Computed values

ordered ZnSe0.5Te0.5 (space group P-4m2, #115) by DD-RSH-CAM => calculated electronic band gap 2.2 eV; vs experimental value: ZnSe0.5Te0.5 (alloy, F-43m): band gap = 2.12 eV
MnGe4S2Se3 (space group R3m, #160) by HSE (remark: not the ground state) => reciprocal of the direction-averaged inverse hole effective mass 0.520 m₀, maximum site-projected spin moment 4.535 Bohr magnetons
CaOF (space group C2/m, #12) by PET-MAD-S 1.6 (machine-learned potential) => VRH shear modulus G 42.41 GPa, VRH-averaged elastic modulus E 110.1 GPa, Voigt-Reuss-Hill Poisson ratio ν_VRH 0.297, polycrystalline longitudinal elastic wave velocity v_l 6.817 km/s, S-wave velocity of the polycrystalline material 3.661 km/s, Debye temperature (elastic) 515.9 K
SnPb3O6 (space group R3, #146) by GGA-PBEsol => average high-frequency dielectric constant 6.362, polarization-averaged long-wavelength refractive index 2.522
Y2LuCrO (space group P4/mmm, #123), at 15 GPa by DFT-LDA => density of states N(E) averaged over approximately E_F ± 0.2 eV 0.890 states/eV per atom, spin polarisation near the Fermi level -1.94 %, maximum site-projected spin moment 2.889 Bohr magnetons
AgLaF4 (space group P4/mmm, #123) by DFT-LDA (remark: doubtful) => reciprocal of the direction-averaged inverse hole effective mass 5.317 m₀
Ga4PAsSb2 (space group R3m), at 1.5 GPa by optB88-vdW => density of states N(E) averaged over approximately E_F ± 0.2 eV 0.035 states/eV per atom
chalcopyrite CdGeP2 (space group I-42d), -1.5% uniaxial strain along [001], other dimensions held by HSE => calculated electronic band gap 1.8 eV; vs experimental value: unstrained CdGeP2 (I-42d): band gap = 1.72 eV
CsLiGeF6 (space group P312, #149), -3% (0001) biaxial strain by r²SCAN => min. optical phonon freq. at Γ (imag. as negative) 51.43 cm-1
kesterite Ag2ZnSiS4 by GGA-PBEsol => polarization-averaged long-wavelength refractive index 2.634
SrSe3 (space group P-42_1m, #113) by DD-r²SCANH => calculated minimum direct band gap 2.125 eV
hexagonal La2O3 (space group P-3m1, #164), +1.6% (10-10) biaxial strain by GGA-PBEsol (remark: without LO-TO splitting) => highest-frequency Γ mode without LO–TO splitting 435 cm-1; vs experimental value: unstrained La2O3 (P-3m1): highest zone-centre phonon = 408 cm⁻¹ (single crystal, Raman spectroscopy)
Cd4SiGeO8 (space group F-43m), on the lattice of Zn4SiGeO8 by DD-r²SCANH => calculated electronic band gap 5.2 eV
Ca2PtAuP2 (space group P-6m2, #187) by GGA-PBEsol => min. optical phonon freq. at Γ (imag. as negative) 57.09 cm-1
SrIrGe3 (space group I4mm, #107) by DFT-LDA => E_form -0.6 eV atom⁻¹
C54 RuAl2, +1% (100) biaxial strain by r²SCAN => E_strain 3.456 meV per atom, mean in-plane normal stress in the tension-positive convention 3.953 GPa